| compound | symmetry | case | observed | theory | remark | result |
|---|---|---|---|---|---|---|
| Sr2ZnPAs | Cmc21 | (110) surface, 12.2 Å film | - | r2SCAN meta-GGA | - | surface energy γ 0.95 J m-2 |
| rhombohedral CrCl3 | R-3 | sheet, 1 layer | CrCl3 (2D monolayer of edge-sharing CrCl6 octahedra, R-3): band gap = 2.68 eV (monolayer, film, 4.3 K, scanning tunnelling spectroscopy) | GW (G0W0@r²SCAN) | - | computed E_gap 5.27 eV |
| AuN₂Se | P-1, #2 | - | - | OFR2 | - | computed E_gap 1.28 eV |
| hexagonal lanthanum oxysulphide | - | with +3% equibiaxial strain applied parallel to (0001) | unstrained La2O2S (hexagonal, P-3m1): a = 4.045 Å | DFT (PBEsol) | - | unit-cell edge length a 4.141 angstrom; cell parameter along the c axis 6.683 angstrom |
| Y₈Si₃Te₃Se | R-3m, #166 | neutral V_Si, 30-atom supercell | - | r2SCAN meta-GGA | - | avg. 1NN radial relaxation around the defect (+ outward, − inward) 0.027 angstrom; displacement d_max of the most displaced host atom 0.052 angstrom |
| HfZrTiS₆ | - | Cl_S (next to 2 Hf and 1 Zr) in a sheet, 3.33% Cl-doped | - | DFT-LDA | - | IP 5.58 eV |
| AlB2-type MgB2 | P6/mmm | Br substituting for B, 1 in 48 | - | r2SCAN meta-GGA | - | substitution energy E_sub 3.13 eV |
| PtNi5Sn2 | I4/mmm | Pb substituting for Sn, 1 in 8 | - | r2SCAN meta-GGA | - | density of states within about 0.4 eV of the Fermi energy 0.690 states/eV per atom |
| HfZr₄NbN₆ | P3m1, #156 | - | - | r2SCAN meta-GGA | - | unit-cell edge length a 3.217 angstrom; cell parameter along the c axis 15.73 angstrom |
| In₂GaAl₂As₅ | C2, #5 | - | - | SevenNet-0 (machine-learned potential) | - | Voigt–Reuss–Hill shear modulus 23.55 GPa; Hill Young's modulus EH 61.60 GPa; Poisson's ratio (Hill) 0.308; Vickers hardness (empirical model) 3.556 GPa; vL (polycrystal) 4.260 km/s; polycrystalline shear wave velocity 2.245 km/s |
| Y₇Pt₃ | P6₃mc, #186 | neutral Cᵢ, Pt-rich limit, 40-atom supercell | - | r2SCAN meta-GGA | - | formation energy E_f -0.72 eV |
| PbBiO₂F | P2₁/m, #11 | Li_Pb, site fraction 1/6 | - | DFT-LDA | doubtful: it includes the strain energy of another functional's geometry | substitution energy E_sub 0.18 eV |